Calculated properties

Q: What does HSE06@PBE give for YNbO4 (P2/c) (+2% biaxial strain in the (010) plane)?
A: The computed E_g (direct) is 5.754 eV.
When unstrained YNbO4 (monoclinic fergusonite, C2/c) is measured, the band gap is 4.55 eV (powder, UV-vis diffuse reflectance).

Q: What does GW (G0W0 from PBEsol) give for wurtzite beryllia?
A: The computed E_gap is 10.37 eV.
As measured, it has a band gap of 10.6 eV.

Task: estimate the PBE+D3(BJ) result for hexagonal Al1 B2 Ga1 N4 (P-6m2, #187) (under 1 GPa).
Answer: m_e* 0.69 mₑ

Task: estimate the PBEsol+SOC result for an ultrathin sheet of S3 Se1 W2 (remark: doubtful).
Answer: CBM depth below vacuum 3.61 eV

Q: What does PW91 give for an ultrathin sheet of zirconium nitride bromide (with the lattice vectors of ZrNCl)?
A: The CBM depth below vacuum is 4.55 eV.

Task: estimate the HSE06@PBE result for cubic perovskite BZO (ε_biax = -1.6% in the (110) plane).
Answer: computed E_gap 4.91 eV
Experiment gives unstrained BaZrO3 (cubic perovskite, Pm-3m) a band gap of 4.74 eV (UV-visible transmittance).

Q: What does LDA give for L10 PtFe (P4/mmm)?
A: The total magnetic moment per atom is 0.00 μB per atom.
Experiment gives PtFe (P4/mmm) a net moment of 1.7 μB/atom.

Task: estimate the MACE-MPA-0 (machine-learned potential) result for orthorhombic I1 K2 Mn1 P1 (Ima2, #46) (ε_biax = +2% in the (100) plane) (remark: not the ground state).
Answer: cell volume per atom 34.1 Å³ per atom

Task: estimate the LAK result for tetragonal As1 Ga3 Sb2 (I-4m2, #119) (ε_biax = +1.5% in the (001) plane).
Answer: cell volume per atom 29.0 Å³ per atom

Q: What does GGA-PBE give for orthorhombic Hf1 O4 Sn1 (Cmmm, #65) (+0.5% uniaxial strain parallel to [001])?
A: The a-axis lattice constant is 6.834 Å, the b-axis length is 6.888 Å, the lattice constant c is 3.239 Å, the ρ is 7.869 g/cm³, the ⟨d_NN⟩ is 2.094 Å and the minimum distance from Hf to its nearest neighbors is 2.090 Å.

Task: estimate the LAK result for calcite-type ferrous carbonate (ε_biax = -1.6% in the (0001) plane).
Answer: total magnetic moment per atom 0.80 μB per atom

Task: estimate the GGA-PBE result for Co3NiSb12 (R-3).
Answer: maximum local spin moment 0.000 Bohr magnetons

Q: What does GGA-PBE give for orthorhombic Pb4 S1 Se3 (Pmm2, #25) (remark: doubtful: it includes the strain energy of another functional's geometry)?
A: The enthalpy of formation is -0.55 eV per atom.

Task: estimate the GGA-PBE result for GdGa3O6 (R3).
Answer: maximum local spin moment 6.763 Bohr magnetons

Q: What does EAM (force field) give for monoclinic Co1 Ni2 Pt1 (C2/m, #12) (remark: without LO-TO splitting)?
A: The maximum zone-center phonon frequency (no LO-TO splitting) is 294 cm⁻¹.

Q: What does GGA-PBEsol give for cubic Bi1 Na1 Nb2 O6 (Fm-3m, #225)?
A: The electronic DOS in a window of about ±0.2 eV centered on the Fermi energy is 0.331 states/eV per atom.